Calculated properties

Task: estimate the hybrid DFT (HSE06) result for PtLa$_{2}$O$_{2}$ (I4/mmm).
Answer: calculated electronic band gap 1.25 eV

Q: What does r2SCAN+rVV10 give for Al$_{2}$CaP$_{2}$ (P6$_{3}$/mmc)?
A: The crystallographic density D$_{x}$ is 2.45 g cm⁻³, the energy above the convex hull of competing phases is 25 meV/atom and the cohesive energy (E$_{coh}$) is 4.26 eV per atom.

Task: estimate the DFT (r2SCAN) result for CsSnVO4 (P3m1).
Answer: formation enthalpy -2.22 eV per atom

Task: estimate the DFT-PBEsol result for NaSbS$_{2}$ (sodium antimony disulfide) (R$\bar{3}$m).
Answer: low-frequency dielectric constant 75.8

Task: estimate the DFT (r2SCAN) result for KICl$_{2}$ (potassium dichloroiodate) (P6$_{3}$/mmc).
Answer: formation enthalpy -1.21 eV per atom

Task: estimate the DFT (r2SCAN) result for K5Sb2I (I4/mcm).
Answer: calculated electronic band gap 0.49 eV

Q: What does DFT (r2SCAN) give for BiNbO4 (P2/c)?
A: The calculated smallest direct band-gap energy E$_{g}$,dir is 2.55 eV.
Experiment gives BiNbO4 (P-1) an optical gap of 3.36 eV (at an unstated temperature, by diffuse reflectance, on a polycrystal).

Task: estimate the Boltzmann equation in PET-MAD, on a structure that the potential relaxed and DFT didn't result for ZnRh$_{2}$O$_{4}$ (zinc rhodium oxide) (Fd$\bar{3}$m) (temperature: 300).
Answer: direction-averaged lattice thermal conductivity at 300 K from the phonon BTE with a machine-learning interatomic potential 45.47 W/mK, lattice contribution to the thermal conductivity at 300 K, maximum over all directions (Boltzmann transport, machine-learnt potential) 45.47 W/mK, lowest principal lattice thermal conductivity (LTC) at 300 K from a phonon BTE calculation with a machine learning potential (MLP) 45.47 W/mK, κ$_{L}$,max/κ$_{L}$,min at 300 K (MLIP, BTE) 1.00, Tr(κ$_{L}$)/3 of the isotope-pure crystal at 300 K from the phonon Boltzmann equation with an ML interatomic potential 47.39 W/mK and average fractional linewidth Γ/ω at T = 300 K from the phonon BTE with an ML potential 0.3 %

Task: estimate the r2SCAN+D4 result for AgI (silver iodide) (R3m).
Answer: CBM effective mass 0.26 m_0
In experiments on AgI (phase not stated), the electron mass is 0.53 m_e (weighted average over directions).

Q: What does r2SCAN+rVV10 give for Pd$_{2}$KAs$_{2}$ (C2/m)?
A: The magnetic moment per atom is 0.00 μ_B/atom.

Q: What does DFT-PBEsol give for HfSb2 (P4/nmm)?
A: The ξ$_{0}$ (clean limit) is 487 nm, the twice the first moment of the Eliashberg function α²F(ω) is 90 meV², the superconducting gap variation over the Fermi surface is 57 %, the intrinsic London penetration depth is 56 nm and the ω$_{log}$ is 10.8 meV.

Q: What does a relaxation time of 10 fs in r2SCAN with spin-orbit coupling give for alpha-PdCl2 (Pnnm) (temperature: 600, doping: 21)?
A: The power factor S²σ at optimal electron doping at 600 K for a relaxation time of 10 fs is 81.4 μW/(cm K²) and the power factor S²σ at optimal hole doping at 600 K for a relaxation time of 10 fs is 14.9 μW/(cm K²).